Simulation summary

DFT-PBEsol gives GaAl<sub>2</sub>Ag<sub>3</sub>Sc<sub>3</sub>Li<sub>3</sub> (Imm2) (+0.5% equibiaxial strain in (001)) (remark: without LO-TO splitting) a highest zone-center phonon frequency of 398 cm-1.
r2SCAN0 gives LaNaSeS (C2/m) (remark: doubtful: it includes the strain energy of another functional's geometry) an energy of mixing from NaLaSe2 and NaLaS2 in the R-3m structure of 5.910 meV/atom.
SCAN predicts that MgSrSe<sub>2</sub> (R-3m) (remark: doubtful: it includes the strain energy of another functional's geometry) has a formation energy of -1.83 eV/atom.
PET-MAD-S 1.6 (machine-learned potential) predicts that BaSrCu2 (P4/mmm) has an elastic constant C44 of 15.96 GPa, a Poisson's ratio (Hill average) of 0.238, a longitudinal speed of sound in a polycrystal of 3.014 km/s, a transverse speed of sound in a polycrystal of 1.768 km/s and an elastic Debye temperature of 192.1 K.
vdW-DF-cx gives Mn<sub>2</sub>GeS<sub>4</sub> (I-42m) a net magnetic moment of 0.00 μB/atom.
DFT-PBEsol gives Al<sub>3</sub>RhCa<sub>2</sub> (R-3m) (remark: without LO-TO splitting) a highest zone-center phonon frequency of 357 cm-1.
MACE-MPA-0+D3(BJ) (machine-learned potential) gives Sb<sub>2</sub>SSe<sub>2</sub> (C2/m) (remark: doubtful: it relaxed to a cell whose proportions differ from the given one's by over 8%) a volume of 27.2 Å³/atom.
DFT-PBEsol gives Zn2SSe (I-42d) (+0.5% biaxial strain in the (110) plane) a computed smallest direct gap of 1.597 eV.
SCAN gives Pt<sub>2</sub>RuSc<sub>3</sub> (P4/mmm) a density of states within about 0.2 eV of the Fermi level of 0.314 states/eV per atom.
PET-OMAD-S (machine-learned potential) predicts that AlBa<sub>3</sub>O (Pm-3m) has a longitudinal speed of sound in a polycrystal of 3.572 km/s, a transverse speed of sound in a polycrystal of 2.050 km/s and an elastic Debye temperature of 214.3 K.
DFT-r2SCAN gives Bi<sub>4</sub>YLa<sub>3</sub> (Cmmm) (shear strain of +6.75% between the [100] and [001] directions) a lowest optical phonon at the zone centre (negative if imaginary) of 44.21 cm⁻¹.
DFT-r2SCAN predicts that GaCuBaGe<sub>2</sub> (I-4m2) has a density of states within about 0.2 eV of the Fermi level of 0.233 states/eV per atom, a Drude plasma energy (mean over directions) of 3.007 eV, a Drude plasma energy (in the basal plane) of 3.176 eV, a Drude plasma energy (along c) of 2.637 eV, a resistivity times mean free path, ρλ (mean over directions) of 37.55 10⁻¹⁶ Ω m² and a resistivity times mean free path, ρλ (in the basal plane) of 34.77 10⁻¹⁶ Ω m².
DFT-HSE06 gives BiSnO<sub>2</sub>I (I4mm) (remark: doubtful: it includes the strain energy of another functional's geometry) a formation energy of -1.09 eV/atom.
DFT-PBEsol gives SnCa<sub>3</sub>F<sub>2</sub> (Cmcm) (remark: doubtful) a mean electronic relative permittivity of 10.82 and a long-wavelength refractive index (mean over directions) of 3.289.
GW (G0W0@PBE) gives Zn<sub>4</sub>SnSSe<sub>4</sub> (R3m) a computed band gap of 0.94 eV.
rev-vdW-DF2 gives Mo4Ru (I4/m) a density of states within about 0.2 eV of the Fermi level of 0.982 states/eV per atom.
DFT-r2SCAN gives Mg2Zn2HfSnO8 (C2/m) a lowest optical phonon at the zone centre (negative if imaginary) of 84.40 cm⁻¹.
MS-PBEl gives trimanganese silicide (Pm-3m) a volume of 11.4 Å³/atom. Measurements on Mn3Si (Fm-3m) find a volume of 11.67 Å³/atom (diffraction).
DFT-r2SCAN predicts that ordered FeSn<sub>0.5</sub>Ge<sub>0.5</sub> (Fm-3m) (with the lattice vectors of Fe<sub>2</sub>AlGe) has a density of states within about 0.2 eV of the Fermi level of 0.501 states/eV per atom, a mean Fermi velocity of 1.836 10⁵ m/s and a largest spin moment on one atom of 0.000 μB.
DFT-PBEsol gives Pt<sub>3</sub>Mo (P6<sub>3</sub>/mmc) a volume of 15.0 Å³/atom.
DFT-HSE06 predicts that V8Au (I4/mmm) (+1% biaxial strain in the (001) plane) has a density of states within about 0.2 eV of the Fermi level of 0.691 states/eV per atom, an energy relative to the unstrained cell of 2.356 meV/atom and a mean in-plane stress, positive in tension of 2.795 GPa.
DFT-r2SCAN gives GaZrSc<sub>2</sub>C (P4/mmm) a density of 4.892 g/cm³, a mean distance to the nearest neighbour of 2.413 Å, a lattice constant a of 4.442 Å, a lattice constant c of 4.523 Å and a mean distance from the Zr site to its 2 nearest neighbours of 2.262 Å.
DFT-HSE06 predicts that TlAgGeBr<sub>6</sub> (P312) has a lowest optical phonon at the zone centre (negative if imaginary) of 10.59 cm⁻¹.
DFT-PBEsol predicts that In<sub>3</sub>CuN<sub>2</sub>S<sub>2</sub> (P-4m2) has an elastic constant C44 of 47.70 GPa, a Poisson's ratio (Hill average) of 0.342, a longitudinal speed of sound in a polycrystal of 5.082 km/s, a transverse speed of sound in a polycrystal of 2.490 km/s and an elastic Debye temperature of 318.1 K.